First-principles data

[DFT-PBEsol] AmOCl [P4/nmm]: magnetic moment = 2.00 μB per atom
[DFT-HSE06] VSe [P6₃/mmc], +1% biaxial strain in the (0001) plane (remark: not the ground state; doubtful): calculated band gap = 1.24 eV
[SevenNet-l3i5 (machine-learned potential)] SrGeP₂O₈ [C2/m], -2.4% biaxial strain in the (001) plane: energy relative to the unstrained cell = 9.885 meV/atom, mean in-plane stress, positive in tension = -5.334 GPa
[DFT-PBEsol] PtW₃ [Pm-3n], +2% biaxial strain in the (001) plane: density of states within about 0.2 eV of the Fermi level = 0.926 states/eV per atom, energy relative to the unstrained cell = 25.17 meV/atom, mean in-plane stress, positive in tension = 12.57 GPa
[vdW-DF-cx] CuInSn2O6 [R3], -2% uniaxial strain along [11-20]: calculated band gap = 0.00 eV
[rev-vdW-DF2] FeAs [I4₁md]: magnetic moment = 0.67 μB per atom
[r2SCAN+D3(BJ)] C₂H₆Se₆ [P2₁/c], at 4 GPa: longest distance from C to its first shell of neighbours = 1.433 Å, change in volume = -22.41 %
[r2SCAN+rVV10] VTi₃Se₃Te₅ [P3m1]: volume = 25.6 Å³ per atom
[DFT (LDA)] AsS [Cmc2₁] (remark: doubtful: it includes the strain energy of another functional's geometry): formation energy = 0.02 eV per atom; vs experiment: AsS (β, realgar): formation enthalpy -31 kJ/mol (298.15 K)
[DFT-PBEsol] Al₄AgNi₂ [I4mm]: density of states within about 0.2 eV of the Fermi level = 0.229 states/eV per atom
[DFT-HSE06] PtTe [P4₂/m]: calculated band gap = 0.41 eV; vs experiment: PtTe (orthorhombic): band gap 0 eV (a metal, no gap)
[TPSS] Ti2NbB4 [Immm]: density of states within about 0.2 eV of the Fermi level = 0.305 states/eV per atom
[DFT (LDA)] ReTa₂S₄Se₂ [P3m1] (remark: doubtful: it includes the strain energy of another functional's geometry): formation energy = -0.87 eV per atom
[rigid-ion Morse (force field)] ZrGeO₄ [I4₁/a], +6.75% shear strain between [100] and [001]: energy relative to the unstrained cell = 13.35 meV/atom, shear stress = 5.933 GPa
[DFT (LDA)] cinnabar-type HgSe [P3221], at 1 GPa (remark: without LO-TO splitting): highest zone-center phonon = 210 cm⁻¹; vs experiment: HgSe (F-43m) at ambient pressure: highest zone-centre phonon 133 cm⁻¹ (90 K, Raman scattering)
[HSE12] Ga₂ZnS₄ [Fd-3m]: calculated band gap = 2.64 eV